First-principles data

crystal & space group & system & theory & remark & result & measured \\
\hline
trirutile VTa2O6 & - & (100) face, 7.1 Å thick & DFT (PBEsol) & not the ground state & largest local magnetic moment (spin contribution) 1.836 Bohr magnetons & - \\
alpha-Sn & Fd-3m & Nb at a substitutional site (NbSn), 6.25% Nb doping & hybrid DFT (HSE06) & - & N(E) within ~0.4 eV of E_F 0.320 states/eV per atom & - \\
Fe2Ba2OSe2F2 & I4/mmm & (100) face, 4.1 Å thick & CHGNet 0.3.0 (machine-learned potential) & - & surface energy per unit area 0.36 J/m^2 & - \\
SnNb2Hf & P2_1/m & (010) face, 7.2 Å thick & DFT (r2SCAN) & - & N(E) within ~0.2 eV of E_F 1.143 states/eV per atom & - \\
AuRbS2O8 & P-1 & neutral native Au interstitial (Au_i), 36-atom supercell & TASK & - & total spin moment m_s of the cell 1 Bohr magnetons; largest local magnetic moment (spin contribution) 0.559 Bohr magnetons & - \\
CrCdRbCl6 & P312 & Mn-on-Cr substitution (MnCr), substitution level 1/6 & HISS & - & calculated largest E_g near the Fermi energy 2.608 eV; calculated gap between the highest occupied and lowest unoccupied levels 2.608 eV; total spin moment m_s of the cell 19 Bohr magnetons; largest local magnetic moment (spin contribution) 3.888 Bohr magnetons & - \\
Y3PSe2 & - & (10-10)-cut slab, ≈14-Å-thick layer, film plane {211} in the underlying cubic frame, outermost Y exchanged for La & DFT (PBEsol) & - & work function φ 2.76 eV & - \\
Zn4Pt2La & P4_2/mnm & - & PET-OMat-S (machine-learned potential) & - & ΔE_f -0.68 eV/atom & - \\
Ba2Ge2As3P & C2 & - & DFT (r2SCAN) & doubtful & m_e* 0.34 mₑ & - \\
MoWS4 & Pc & nanosheet, 1 ML & HSEsol & - & calculated minimum direct band gap 2.340 eV; directionally averaged hole effective mass (harmonic mean) 0.433 mₑ & bulk MoWS4 (alloy, P63/mmc): smallest direct gap = 1.92 eV (80 K, reflectance) \\
K5F4Cl & R-3m & Ba-on-K substitution (BaK) (site 2 of 3), substitution level 1/15 & DFT (r2SCAN) & - & cell parameter a 3.945 angstrom; c 48.78 angstrom; average distance from the dopant site to its 6 nearest neighbors 2.836 angstrom; change in cell volume per atom 4.976 % & - \\
GaAl4N3As2 & P1 & - & DFT (PBEsol) & doubtful & directionally averaged hole effective mass (harmonic mean) 1.458 mₑ & - \\
V6GeSb & Pm-3 & Si substituting for Ge, 1 in 4 & DFT (LDA) & doubtful: it includes the strain energy of another functional's geometry & substitution energy -0.48 eV & - \\
Ga4Au2Sr3 & C2/m & (010) face, 4.5 Å thick & HSEsol & - & N(E) within ~0.2 eV of E_F 0.321 states/eV per atom & - \\
RhIrHf2As2 & P-4m2 & - & PET-OMat-S+D3(BJ) (machine-learned potential) & - & B_0 162 GPa & - \\
Ni2PtCoSi5 & P3m1 & Zn-on-Si substitution (ZnSi) (site 5 of 5), substitution level 1/20 & hybrid DFT (HSE06) & - & N(E) within ~0.4 eV of E_F 0.290 states/eV per atom & - \\